r2SCAN predicts that the (0001) facet of thallium nickel sulfide (TlNi3S3) (R-3, #148) (without spin polarization) has a surface energy of 0.17 J/m². r2SCAN gives the (-121) facet of Ti-Ta-Nb compound Ti2Ta4Nb5 (P-1, #2) a work function of 4.63 eV. r2SCAN, with faces that a learned potential relaxed and DFT didn't predicts that scandium hafnium oxide (Sc3HfO6) (P21/m, #11) has a formation energy of a 5 nm particle, from slabs that a learned potential relaxed and DFT didn't of -3.516 eV per atom. r2SCAN+rVV10 predicts that HgSbAs (R3m, #160) has a bulk modulus of 19 GPa. r2SCAN+rVV10 gives yttrium bismuth sulfide (Y4BiS2) (Cmcm, #63) an energy of the cheapest swap of two unlike atoms of 5.28 eV. r2SCAN+U predicts that tin tungsten molybdenum oxide (SnW12Mo11O48) (Cmmm, #65) has a bulk modulus of 231 GPa. r2SCAN gives NaTbP2S6 (P-1, #2) a density-of-states mass of the electrons of 1.23 mₑ, a density-of-states mass of the holes of 4.49 mₑ, an electrons' least distance to the next band, among the states near their edge of 0.33 eV, an electron mass in the lightest direction of 0.71 mₑ, an electron mass in the heaviest direction of 1.85 mₑ and a distance from the electrons' edge to the other spin's of 0.00 eV. the study of adsorption in BEEF-vdW (on RPBE's structures) gives the (201) facet of Th-Pt-Au compound Th2Pt2Au (P4/mbm, #127) a spread of the adsorption energy of H over BEEF-vdW's ensemble of 0.13 eV, a spread of the adsorption energy of CO over BEEF-vdW's ensemble of 0.17 eV and a spread of the adsorption energy of H less that of CO over BEEF-vdW's ensemble of 0.16 eV. r2SCAN gives the Zr-Co-Ga compound ZrCo4Ga3 (R-3m, #166) a volume of 12.8 Å³ per atom. r2SCAN gives the (210) facet of Nb-Ir-Au compound Nb6IrAu (Pm-3, #200) a work function of 4.16 eV. HSE06 gives Cd2GeP4 (Pnma, #62) a calculated band gap of 1.26 eV. r2SCAN+rVV10 predicts that SrInSnH (P3m1) has a formation energy of -0.51 eV per atom. r2SCAN gives the Pd-Cu compound Pd6Cu7 (I4/mmm, #139) a magnetic moment of 0.00 μB per atom. r2SCAN+rVV10 predicts that lead hafnium fluoride (Pb2HfF8) (C2/m, #12) has a density of 6.78 g/cm³, an energy above competing phases of 63 meV/atom and a cohesive energy of 5.08 eV/atom. r2SCAN predicts that yttrium nickel carbide (YNiC2) (Amm2, #38) has an elongation of the equilibrium shape of 1.08, a flatness of the equilibrium shape of 1.19, a mean surface energy of the equilibrium shape of 1.564 J/m², a formation energy of a 5 nm particle of -0.278 eV per atom and a sphericity of the equilibrium shape of 0.89. vdW-DF3-opt2 gives YHO (R-3m) a formation energy of -2.44 eV per atom. HSE06 predicts that magnesium thioindate (R-3m, #166) has a calculated least direct gap of 1.97 eV and a calculated band gap with spin-orbit coupling of 1.93 eV. HSE06+D3 predicts that Cu2Ga2SeS3 (C2, #5) has a calculated least direct gap of 2.13 eV, a calculated band gap with spin-orbit coupling of 2.12 eV, a density of 4.85 g/cm³ and an energy above competing phases of 4 meV/atom. In experiments on CuGaS1.5Se0.5 (alloy, I-42d), the optical gap is 2.14 eV (absorption). HSE06 predicts that YAP (yttrium monoaluminate) has a complexity factor of the electrons in HSE06 of 2.3, an electron mass in HSE06, in the lightest direction of 1.06 mₑ, an electron mass in HSE06, in the heaviest direction of 4.32 mₑ, a least vertical distance from the electrons' band to the next, near its edge, in HSE06 of 0.14 eV, an assured complexity factor of the electrons in HSE06 of 2.3 and an assured density-of-states mass of the electrons in HSE06 of 3.33 mₑ. r2SCAN gives lithium chromium oxide (Li8CrO6) (P63cm, #185) a formation energy of -2.10 eV per atom. r2SCAN gives the (021) facet of magnesium hafnium nitride (MgHf3N4) (Cmmm, #65) a work function of 1.93 eV. r2SCAN predicts that the Dy-Ir-Ga compound Dy3Ir3Ga8 (Immm, #71) has a density of 10.79 g/cm³, an energy above competing phases of 57 meV/atom and a states at Fermi level of 0.43 per eV per atom. r2SCAN gives the (010) facet of lutetium molybdenum oxide (Lu2Mo4O15) (P21/c, #14) a surface energy of 0.55 J/m². r2SCAN predicts that the Ba-Zn compound Ba3Zn4 (Cmcm, #63) has a volume of 30.9 Å³ per atom. r2SCAN gives the point defect V_O⁰ in orthorhombic lanthanum scandium oxide (Pnma, #62) a change of the net moment by a vacancy of 0.00 μB. HSE06 gives hexagonal perovskite Ba5Nb4O15 a magnetic moment of 0.00 μB per atom. r2SCAN+U+rVV10 predicts that calcium molybdenum oxide (Ca2MoO4) (Pbca, #61) has a volume of 13.1 Å³ per atom. r2SCAN gives the (10-1) facet of Cu3O2(BO3) (P21/c, #14) a surface energy of 0.73 J/m². DD-r2SCANH with spin-orbit coupling predicts that CuGaTeSe (I212121, #24) has a calculated band gap of 0.99 eV. In the lab, CuGaTeSe (I-42d) shows a band gap of 1.4 eV (film, optical transmittance and reflectance). r2SCAN+rVV10 predicts that scandium carbide (Sc4C) (P-3m1, #164) has a volume of 20.8 Å³ per atom. r2SCAN+rVV10 predicts that Cr5Se8 (C2/m) has a largest atomic moment of 2.88 μB, a magnetisation of 0.56 T, a size of the spin polarisation at Fermi level of 96 % and a lead of parallel spins over the best other order of 13 meV per magnetic atom. r2SCAN with spin-orbit coupling gives InSbSe (Pbam, #55) (temperature: 300, doping: 20) a conductivity mass with 10²⁰ electrons per cm³ at 300 K of 0.24 mₑ, a peak power factor with electrons at 300 K for 10 fs of 2.6 μW/(cm K²), a peak power factor with electrons at 300 K for 10 fs along the best axis of 3.3 μW/(cm K²), a conductivity mass with 10²⁰ holes per cm³ at 300 K of 0.71 mₑ, a peak power factor with holes at 300 K for 10 fs of 6.5 μW/(cm K²) and a peak power factor with holes at 300 K for 10 fs along the best axis of 9.6 μW/(cm K²).